{"formula": "SnGe4Te5", "sg": "Cm", "xc": "r2SCAN+rVV10", "net magnetic moment [μB per atom]": 0.00}
{"formula": "lithium indium iodide LiInI4", "sg": "I-4", "xc": "r2SCAN+rVV10", "formation energy [eV per atom]": -0.86}
{"formula": "CdSO4", "sg": "P3121", "xc": "r²SCAN", "calculated least direct gap [eV]": 4.13}
{"formula": "potassium rhodium oxide KRh4O8", "sg": "I4/m", "xc": "GGA-PBE", "volume [Å³ per atom]": 12.2}
{"formula": "cesium manganese fluoride Cs2MnF5", "sg": "Cmc21", "case": "bands: r2scan", "xc": "r²SCAN", "width W of the frontier d bands [eV]": 2.29, "strongest hopping in the frontier d bands [eV]": 0.109, "spread of the frontier d orbitals' levels [eV]": 1.92}
{"formula": "NiFeCrO4", "sg": "Imma", "xc": "GGA-PBE", "density [g/cm³]": 5.33, "energy above competing phases [meV/atom]": -16, "cohesive energy [eV/atom]": 5.17}
{"formula": "Y4BiO4Cl", "sg": "Cmmm", "xc": "r2SCAN+rVV10", "net magnetic moment [μB per atom]": 0.00}
{"formula": "LaBi2O4Cl", "sg": "P4/mmm", "xc": "r2SCAN+rVV10", "density [g/cm³]": 7.76, "energy above competing phases [meV/atom]": -57, "cohesive energy [eV/atom]": 5.00}
{"formula": "CsScSiO4", "sg": "F-43m", "xc": "r²SCAN", "volume [Å³ per atom]": 20.1}
{"formula": "NaCl-type KH", "xc": "r²SCAN", "volume [Å³ per atom]": 22.6, "observed": "volume 23.15 Å³/atom (diffraction)"}
{"formula": "sodium calcium yttrium fluoride NaCaY2F9", "sg": "I4/mmm", "xc": "r2SCAN0", "net magnetic moment [μB per atom]": 0.00}
{"formula": "NiMn2TaO6", "sg": "P1", "xc": "r²SCAN", "calculated least direct gap [eV]": 0.66}
{"formula": "KCuTe", "sg": "P63/mmc", "xc": "r²SCAN", "net magnetic moment [μB per atom]": 0.00}
{"formula": "NaGa2Bi2", "sg": "P63/mmc", "xc": "r²SCAN", "density [g/cm³]": 6.39, "energy above competing phases [meV/atom]": 45, "cohesive energy [eV/atom]": 2.39, "states at Fermi level [per eV per atom]": 0.38}
{"formula": "copper manganese oxide Cu2MnO4", "sg": "Imma", "case": "compare: mixture", "xc": "DFT-LDA", "calculated band gap in LDA [eV]": 0.00}
{"formula": "SrCaRh4B4", "sg": "F222", "xc": "r²SCAN", "density [g/cm³]": 6.57, "energy above competing phases [meV/atom]": 3, "cohesive energy [eV/atom]": 5.71, "states at Fermi level [per eV per atom]": 0.17}
{"formula": "ThAu2Al2 intermetallic", "sg": "P4/nmm", "xc": "r²SCAN", "formation energy [eV per atom]": -0.77}
{"formula": "Cs2AgAuF6", "sg": "P4/mmm", "xc": "r2SCAN+rVV10", "formation energy [eV per atom]": -2.01}
{"formula": "Cs2BaCl4", "sg": "Pnma", "xc": "r2SCAN+rVV10", "volume [Å³ per atom]": 37.9}
{"formula": "Li2Be3GeN4", "sg": "C2/m", "xc": "r²SCAN", "volume [Å³ per atom]": 8.7}
{"formula": "Rb2Au3In intermetallic", "sg": "Pmma", "xc": "GGA-PBE", "density [g/cm³]": 8.01, "energy above competing phases [meV/atom]": -35, "cohesive energy [eV/atom]": 2.49, "states at Fermi level [per eV per atom]": 0.122}
{"formula": "lutetium hafnium niobium oxide LuHfNbO6", "sg": "P-1", "xc": "r²SCAN", "formation energy [eV per atom]": -3.51}
{"formula": "strontium manganese phosphide Sr2MnP2", "sg": "P4/nmm", "xc": "r²SCAN", "density [g/cm³]": 3.68, "energy above competing phases [meV/atom]": 119, "cohesive energy [eV/atom]": 3.77, "states at Fermi level [per eV per atom]": 0.52}
{"formula": "orthorhombic LiMnO2", "xc": "r²SCAN", "net magnetic moment [μB per atom]": 0.00}
{"formula": "thallium lead cadmium telluride Tl2PbCdTe4", "sg": "I-42m", "xc": "HSE", "calculated band gap [eV]": 0.00}
{"formula": "manganese copper antimonide MnCuSb", "sg": "F-43m", "xc": "r²SCAN", "largest atomic moment [μB]": 4.20, "magnetisation [T]": 0.00, "size of the spin polarisation at Fermi level [%]": 0.0, "lead of parallel spins over the best other order [meV per magnetic atom]": -47, "observed": "ordered moment 3.95 μB (cubic half-Heusler, for Mn)"}
{"formula": "BaYCuSe3", "sg": "Cmcm", "xc": "r²SCAN", "electronic permittivity by r2SCAN": 6.68}
{"formula": "rubidium mercury scandium fluoride RbHgScF6", "sg": "Amm2", "xc": "r2SCAN+rVV10", "formation energy [eV per atom]": -3.10}
{"formula": "CuCd2InSe4", "sg": "I-42m", "xc": "HSEsol", "net magnetic moment [μB per atom]": 0.00}
{"formula": "MnTiO3-I", "xc": "r²SCAN", "largest atomic moment [μB]": 4.05, "magnetisation [T]": 0.00, "lead of parallel spins over the best other order [meV per magnetic atom]": -46, "observed": "ordered moment 4.55 μB (powder, for Mn, 4.2 K, neutron diffraction)"}
{"formula": "Rb3U4O13", "sg": "Cmcm", "xc": "r2SCAN+U", "calculated least direct gap [eV]": 0.89}
{"formula": "manganese chromium telluride Mn2CrTe3", "sg": "P63/mcm", "xc": "a test of r2SCAN+rVV10's magnetic order (no splitting calculated)", "mean altermagnetic splitting in HSE06 [eV]": 0.000}